Calculated properties

PBE gives L21 Co2MnSi a spin moment at the Co site of 1.07 μB and a spin moment at the Mn site of 2.89 μB. Experimentally, it has an ordered moment of 0.75 μB (Heusler, for Co) and an ordered moment of 3.6 μB (L21, for Mn). r2SCAN-L gives cubic CoF3K a spin moment at the Co site of 2.54 μB. Measurements on it find an ordered moment of 3.33 μB (powder, for Co, neutron diffraction). r2SCAN predicts that hexagonal lutetium cobalt boride LuCo3B2 [P6/mmm, #191] has a spin moment at the Co site of 0.58 μB. HSE06+D3 predicts that shandite-type Co3S2Sn2 has a spin moment at the Co site of 1.23 μB. In experiments on it, the ordered moment is 0.3 μB (rhombohedral shandite, for Co, earlier transport measurements as cited). rVV10 predicts that B2 AlCo has a spin moment at the Co site of 0.00 μB. LDA predicts that full-Heusler Co2FeSi has a spin moment at the Co site of 1.17 μB and a spin moment at the Fe site of 2.50 μB. When Co2FeSi (Fm-3m) is measured, the ordered moment is 1.2 μB (L2_1 full Heusler, for Co, 300 K, XMCD at L2) and the ordered moment is 2.6 μB (L2_1 full Heusler, for Fe, 300 K, XMCD at L2). PBEsol predicts that tetragonal cobalt boride Co2B [I4/mcm, #140] has a spin moment at the Co site of 0.94 μB. In the lab, it shows an ordered moment of 0.76 μB (tetragonal I4/mcm, for Co, magnetization). PBE predicts that full-Heusler Co2SnTi has a spin moment at the Co site of 1.07 μB and a spin moment at the Ti site of 0.04 μB. In the lab, it shows an ordered moment of 1.03 μB (for Co, Moment per Co). RPBE predicts that rock-salt CoO [Fm-3m] has a spin moment at the Co site of 2.40 μB. Experiment gives CoO (Fm-3m) an ordered moment of 3.8 μB (rock salt, for Co). rev-vdW-DF2 gives spinel Co3S4 a spin moment at the Co site of 0.00 μB. r2SCAN gives Heusler AlCo2Ti [Fm-3m, #225] a spin moment at the Co site of 1.11 μB. Experimentally, AlCo2Ti (Fm-3m) has an ordered moment of 0.35 μB (for Co). HSEsol predicts that olivine Co2O4Si has a spin moment at the Co site of 2.61 μB. Measurements on it find an ordered moment of 3.3 μB (orthorhombic, for Co, 4.2 K).